| formula | symmetry | system | theory | remark | calculated bandgap [eV] | experiment |
|---|---|---|---|---|---|---|
| InGaN2 | P63mc | - | GGA-PBEsol | - | 0.24 | In0.5Ga0.5N (alloy, wurtzite, P63mc): band gap = 1.75 eV (film, 295 K, optical absorption) |
| manganese copper aluminum carbide Mn₆CuAlC₂ | P4/mmm | - | GGA-PBE | - | 0.00 | - |
| ZrTiTa₂Ir₄Si₄ | Pm | -3% biaxial strain in the (001) plane, other dimensions held | GGA-PBE | - | 0.00 | - |
| intermetallic IrBi₂ | P2₁/c | - | GGA-PBEsol | - | 0.00 | band gap = 0 eV (monoclinic, a metal, no gap) |
| Ga₆AsN₅ | P31m | +2.4% biaxial strain in the (0001) plane, other dimensions held | HSE06@PBE | - | 1.76 | - |
| MgZnO2 | P3m1 | - | r2SCAN+D4 | - | 2.39 | MgZnO2 (alloy, P63mc): band gap = 4.5 eV (film) |
| intermetallic Be₅Sc | P6/mmm | - | GGA-PBE | - | 0.00 | - |
| manganese platinum cobalt boride MnPt₂CoB₂ | Cm | - | revPBE | - | 0.00 | - |
| sulfur | C2/m | - | HSEsol | - | 0.00 | S (Fddd): band gap = 2.6 eV (300 K) |
| potassium cadmium phosphide K₄CdP₂ | R3̄m | +3% uniaxial strain along [0001], other dimensions held | revPBE+D3(BJ) | - | 1.00 | - |
| GeSiO₄ | P6₃mc | - | AM05 | - | 4.36 | - |
| potassium lanthanum titanium oxide KLaTi₂O₆ | Pmm2 | - | mBJ | - | 2.96 | - |
| alpha-PbO2-type germanium dioxide | - | - | HSE06@PBE | - | 3.13 | GeO2 (rutile, P42/mnm): band gap = 4.68 eV (10 K, optical absorption) |
| barium oxide | P4/nmm | - | DFT-LDA | - | 3.40 | BaO (Fm-3m): band gap = 4.2 eV (single crystal) |
| intermetallic Au₂Pb | Fd3̄m | +3.6% biaxial strain in the (110) plane, other dimensions held | GGA-PBEsol | - | 0.00 | unstrained Au2Pb (Fd-3m): band gap = 0 eV (a metal, no gap) |
| InGaPAs | P3m1 | - | SCAN | - | 0.36 | - |
| t-zirconia | - | -2% biaxial strain in the (001) plane | HSE06@PBE | - | 6.23 | unstrained ZrO2 (tetragonal, P42/nmc): band gap = 5.8 eV |
| B2 RuAl | Pm-3m | +2.4% uniaxial strain along [110] | WC+SOC | - | 0.00 | unstrained RuAl (Pm-3m): band gap = 0 eV (metallic, no gap) |
| Al5PAs2Sb2 | Cm | - | HSE06@PBE | - | 1.57 | - |
| SiC₇ | P4̄3m | -1% biaxial strain in the (001) plane | HSE06@PBE | - | 3.61 | - |
| SnHfO4 | Cmmm | - | HSE | - | 3.78 | - |
| Ga7P4As3 | R3 | +1% biaxial strain in the (0001) plane | DFT-LDA | - | 0.92 | - |
| CuSn4 | Ccce | -2% uniaxial strain along [010] | GGA-PBEsol | - | 0.00 | - |
| yttrium titanium oxide YTiO₃ | R3̄c | - | PBEsol+U | doubtful: so small a gap may close between the k-points | 0.06 | YTiO3 (Pnma): band gap = 0.6 eV (single crystal, 4 K, absorption onset) |
| Cs₂AgBiIBr₅ | I4mm | - | HSE06@PBE | - | 1.84 | - |
| Ge₂C₃ | R3m | at 4 GPa | rVV10 | - | 0.00 | - |
| In₂GaAsSb₂ | Imm2 | +2.4% biaxial strain in the (010) plane | GGA-PBEsol | - | 0.00 | - |
| LiCdIn2 | F-43m | on the lattice of LiMgIn2 | revPBE | - | 0.00 | - |
| strontium ruthenium niobium oxide Sr₂RuNbO₆ | P4/mmm | +2% biaxial strain in the (001) plane | GGA-PBE | - | 0.00 | - |
| cadmium aluminum gallium sulfide CdAlGaS₄ | P2 | +2% uniaxial strain along [100], other dimensions held | GGA-PBE | - | 2.31 | - |
| tantalum carbide Ta₃C₂ | P6₃/mmc | - | vdW-DF-cx | - | 0.00 | - |
| yttrium tantalate | P4̄m2 | - | HSE06@PBE | - | 4.39 | YTaO4 (P2/c): band gap = 5.1 eV (powder, absorption edge and luminescence excitation) |